DFT results

HSE06@PBE run on As2O3, sheet finished: calculated smallest direct gap = 5.463 eV
HSE06 run on monoclinic VNb2TaO10 in Pm finished: calculated smallest direct gap = 2.613 eV
vdW-DF-cx run on orthorhombic SnTiPb2O6 in Pmm2, (010)-plane biaxial strain: +1.5% finished: calculated smallest direct gap = 1.596 eV
PBE0@PBE run on CdHgS2 in P-4m2, +2% uniaxial strain along [110] finished: calculated smallest direct gap = 1.830 eV
GW (G0W0@PBE) run on hexagonal MoSSe in P6_3mc, under uniaxial strain of +1.6% in the [1-100] direction (remark: doubtful) finished: calculated smallest direct gap = 2.109 eV
GW (G0W0@LDA) run on half-Heusler FeTaSb finished: calculated smallest direct gap = 1.314 eV
GGA-PBE run on orthorhombic NbBiLi2O6 in Amm2, under uniaxial strain of +1.5% in the [010] direction finished: calculated smallest direct gap = 0.457 eV
PBE0@PBE run on hexagonal Li8GeO6 in P6_3cm finished: calculated smallest direct gap = 6.180 eV
HSE06@PBE run on GaAl3N4 in Pm, +1.5% biaxial strain in the (001) plane finished: calculated smallest direct gap = 4.681 eV; vs experimental value: GaAl3N4 (alloy, P63mc): band gap = 5.2 eV (film, doped, 295 K, photoluminescence)
GGA-PBE run on In3AlN4 in Pm finished: calculated smallest direct gap = 0.297 eV
GGA-PBE run on cubic lithium hydride in Fm-3m finished: calculated smallest direct gap = 2.992 eV
HSE06@PBE run on Bi2Se2Te, 2D sheet, biaxial strain ε∥ = -1.6% finished: calculated smallest direct gap = 1.996 eV